Calculated properties

According to LDA, tetragonal zirconium trialuminide (P4/mmm, no. 123) has a volume per atom of 17.3 Å³/atom. In the lab, Al3Zr (I4/mmm) shows a volume of 17.34 Å³/atom (diffraction).
According to r2SCAN, hexagonal intermetallic AlScGa (P63/mmc, no. 194) has a volume per atom of 17.9 Å³/atom.
At the HSE03 level, tetragonal intermetallic Au4Ag2ZnCd (I4/mmm, no. 139) shows a calculated band gap of 0.00 eV.
At the HSE06 level, tetragonal cadmium carbodiimide (I-42d, no. 122) (under biaxial strain of -1.5% in the (100) plane) shows a calculated minimum direct energy gap of 4.151 eV, a strain energy E_s of 1.585 meV per atom and an average in-plane normal stress (+ tensile, − compressive) of -0.984 GPa.
At the PET-OMat-S (machine-learned potential) level, cubic intermetallic ScPtNiSn (F-43m, no. 216) shows a compression modulus of 133 GPa.
At the WC level, TaNbCu3Al3 (P4mm) shows a density of states N(E) averaged over approximately E_F ± 0.2 eV of 0.524 states/eV per atom.
At the SCAN+rVV10 level, cubic sodium metatantalate (Pm-3m, no. 221) shows a volume per atom of 12.2 Å³/atom. Experimentally, it has a volume of 12.15 Å³/atom (diffraction).
At the PBEsol level, tetragonal Al5As2P2Sb (I-4m2, no. 119) shows an elastic tensor component C33 of 105.0 GPa, an elastic tensor component C44 of 48.77 GPa, a ν (Hill average) of 0.276, an empirical Vickers hardness estimate of 5.817 GPa, a polycrystalline longitudinal sound velocity of 6.072 km s⁻¹ and a polycrystalline transverse sound velocity of 3.378 km s⁻¹.